Calculations on Al3AsSb2 (space group I-4m2) with r2SCAN+D3(BJ) (remark: doubtful: it includes the strain energy of another functional's geometry) yield an E_form of -0.3 eV per atom. With SCAN, we obtain for ZrHfC2 (space group P-6m2) (remark: doubtful: it includes the strain energy of another functional's geometry) an E_form of -0.9 eV per atom. With PET-MAD-S 1.6 (machine-learned potential), we obtain for LuCuS2 (space group P3m1) an E_form of -1.6 eV per atom. With DFT-r2SCAN, we obtain for HfRuPdSi2 (space group I-4m2) (remark: doubtful: it includes the strain energy of another functional's geometry) an E_form of -0.7 eV per atom. With DFT (LDA), we obtain for HfWC2 (space group P-3m1) (remark: doubtful: it includes the strain energy of another functional's geometry) an E_form of -0.2 eV per atom. Calculations on HfNbC2 (space group P4/mmm) with PET-OMAD-S (machine-learned potential) yield an E_form of -0.8 eV per atom. With PET-OMat-S (machine-learned potential), we obtain for AgCuAl (space group F-43m) an E_form of 0.1 eV per atom. With DFT-r2SCAN, we obtain for Ir2CS (space group P63/mmc) an E_form of 0.7 eV per atom. With DFT-r2SCAN, we obtain for VW3N4 (space group P-6m2) an E_form of -0.5 eV per atom. With SCAN, we obtain for Sr5Pb3 (space group I4/mmm) (remark: doubtful: it includes the strain energy of another functional's geometry) an E_form of -0.5 eV per atom. With RPBE, we obtain for TaZr2TiN4 (space group P4/mmm) an E_form of -1.5 eV per atom. With DFT-PBEsol, we obtain for HfPd2 (space group I4/mmm) an E_form of -0.8 eV per atom. Calculations on ZrNb3C4 (space group Pm-3m) with PET-OMAD-S (machine-learned potential) yield an E_form of -0.7 eV per atom. With DFT-PBEsol, we obtain for LaB2C2 (space group P4/mbm) an E_form of -0.5 eV per atom. With DFT-PBE, we obtain for A15 Mo3Si (space group Pm-3n) (remark: doubtful: it includes the strain energy of another functional's geometry) an E_form of -0.3 eV per atom. In experiments on it, the formation enthalpy is -125.2 kJ/mol (298 K, combustion calorimetry). With PET-OMAD-S (machine-learned potential), we obtain for A15 Ti3Hg (space group Pm-3n) an E_form of -0.2 eV per atom. With DFT (LDA), we obtain for TiSiC2 (space group P-4m2) an E_form of 0.0 eV per atom. With DFT-PBEsol, we obtain for TaRuRhTi (space group P4mm) an E_form of -0.6 eV per atom. Calculations on AuGaPAs (space group P3m1) with PW91 yield an E_form of 0.0 eV per atom. With DFT-PBE, we obtain for HfRhCoAl (space group P4mm) an E_form of -0.7 eV per atom. With SCAN, we obtain for BeWO4 (space group F-43m) an E_form of -2.5 eV per atom. Calculations on Tl3TaS4 (space group I-43m) with DFT-PBEsol yield an E_form of -0.6 eV per atom. With DFT-PBEsol, we obtain for CuTaW2 (space group P4mm) an E_form of 0.1 eV per atom. With PET-OMAD-S (machine-learned potential), we obtain for YRh3Ga (space group Pm-3m) an E_form of -0.2 eV per atom. With PET-OMAD-S (machine-learned potential), we obtain for Mg3SbAs (space group C2/m) an E_form of -0.5 eV per atom. Calculations on In2AlPAs2 (space group I-4m2) with SevenNet-0 (machine-learned potential) yield an E_form of -0.3 eV per atom. Calculations on Al3P2Sb (space group P3m1) with PET-OMat-S (machine-learned potential) yield an E_form of -0.4 eV per atom. With DFT (LDA), we obtain for VZr2N3 (space group I4/mmm) (remark: not the ground state; doubtful) an E_form of -1.8 eV per atom. Calculations on NaLi3Br4 (space group Pm-3m) with PBE+D3(BJ) yield an E_form of -1.9 eV per atom. With DFT-PBE, we obtain for antifluorite Rh2P an E_form of -0.8 eV per atom. With r2SCAN+rVV10, we obtain for ZrWSi2 (space group P-6m2) an E_form of -0.2 eV per atom. Calculations on B3N2As (space group I-4m2) with DFT-PBEsol yield an E_form of -0.3 eV per atom.